At the r²SCAN level, HfPtS2Se2 (P2/m) shows a computed band gap of 0.70 eV.
At the PBE0@PBE level, ZnAl2O4 spinel (Fd-3m) shows a computed band gap of 6.43 eV.
When La2O3 (P-3m1) is measured, the band gap is 5.7 eV. According to GGA-PBEsol, hexagonal lanthanum(III) oxide has a computed band gap of 3.79 eV.
At the HSE06@PBE level, barium selenate (F-43m) (P = 10 GPa) shows a computed band gap of 5.46 eV.
According to GW (G0W0 from PBEsol), ZrRuN2 (R-3m) (-3% uniaxial strain along [11-20]) has a computed band gap of 0.66 eV.
According to HSE06@PBE, Mg2CdZnSe4 (Pm) has a computed band gap of 2.38 eV.
At the mBJ level, sinoite (disilicon dinitride oxide) (-1% (001) biaxial strain) shows a computed band gap of 6.91 eV.
According to rSCAN, TaNbO5 (P1) (P1 order with 67% unlike pairs) (remark: doubtful: the cells may differ in a second way, such as a distortion that only some of them made, so their differences needn't come from the stated change) has a computed band gap of 2.52 eV.
According to vdW-DF-cx, HfTiC2 (hafnium titanium carbide) (R-3m) (-0.75% (0001) biaxial strain) has a computed band gap of 0.00 eV.
According to HSE06+D3(BJ), a sheet of gallium germanium telluride has a computed band gap of 1.37 eV.
According to HSE06@PBE, Na3As (Fm-3m) (-0.5% uniaxial strain along [110]) has a computed band gap of 0.85 eV.
According to WC, a sheet of W2SSe3 has a computed band gap of 1.69 eV.
According to r²SCAN, KBaTiNbO6 (F-43m) has a computed band gap of 2.03 eV.
According to HSE06@PBE, Ga4P2AsSb (Pmm2) has a computed band gap of 0.97 eV.
Measurements on unstrained In2Ge2O7 (C2/m) find a band gap of 4.43 eV. According to HSE06@PBE, thortveitite-type indium digermanate (+3.6% (010) biaxial strain) has a computed band gap of 3.18 eV.
Measurements on BiNbO4 (phase not stated) find a band gap of 3.5 eV. According to WC, bismuth orthoniobate (Cmmm) has a computed band gap of 1.35 eV.
At the PBE+D3(BJ) level, InGa3Se3S (P3m1) (+0.8% (0001) biaxial strain) shows a computed band gap of 0.59 eV.
In experiments on NbNO (P21/c), the band gap is 2.1 eV (film). According to GGA-PBE, NbNO (I4_1md) (+2% [110] uniaxial strain) has a computed band gap of 1.12 eV.
At the GGA-PBE level, PdAuSn8 intermetallic (C222) (-0.75% (001) biaxial strain) shows a computed band gap of 0.00 eV.
At the WC level, MoVN2 (molybdenum vanadium nitride) (P4/mmm) (fixed ZrVN2 cell) shows a computed band gap of 0.00 eV.
At the r²SCAN level, InB3N2As2 (R3m) (P = 12 GPa) shows a computed band gap of 0.00 eV.
According to r²SCAN, MgCdSe2 (magnesium cadmium selenide) (R3m) (+1% (10-10) biaxial strain) has a computed band gap of 1.78 eV.
Measurements on YTaO4 (P2/c) find an optical gap of 5.1 eV (at an unstated temperature, from absorption and luminescence, on a powder). According to TPSS, M'-yttrium orthotantalate (+1% (100) biaxial strain) has a computed band gap of 4.15 eV.
In the lab, Y (α, P63/mmc) at ambient pressure shows a band gap of 0 eV (a metal, no gap). According to r²SCAN, hcp yttrium (P6_3/mmc) (P = 6 GPa) has a computed band gap of 0.00 eV.
According to PBE+D2, AlB5N6 (Amm2) has a computed band gap of 2.56 eV.
At the r²SCAN level, Zr2Si3C2Ge3 (R3m) shows a computed band gap of 0.00 eV.
At the B3LYP level, SrPbHfTiO6 (Pmm2) shows a computed band gap of 4.08 eV.
Experiment gives Zn0.6Mg0.4O (alloy, wurtzite, P63mc) an optical gap of 4.35 eV (film, 298 K, approximate, excitonic absorption edge, barrier layers, optical transmittance). At the BLYP+D3 level, Mg2Zn3O5 (R3m) (-2.4% biaxial strain in the (0001) plane) shows a computed band gap of 1.51 eV.
At the LDA level, Ti3CN2 (P-3m1) (+1% (0001) biaxial strain) shows a computed band gap of 0.00 eV.
At the GGA-PBE level, lead zirconate titanate 50/50 (Amm2) (-1% [010] uniaxial strain) shows a computed band gap of 2.32 eV.
Experimentally, MoWS2Se2 (alloy, P63/mmc) has an optical gap of 1.74 eV (nanostructure, UV-Vis absorbance). According to LDA, MoWS2Se2 (P3m1) has a computed band gap of 0.69 eV.
At the r²SCAN level, NbNi3 (Pmmn) (+2.4% biaxial strain in the (010) plane) shows a computed band gap of 0.00 eV.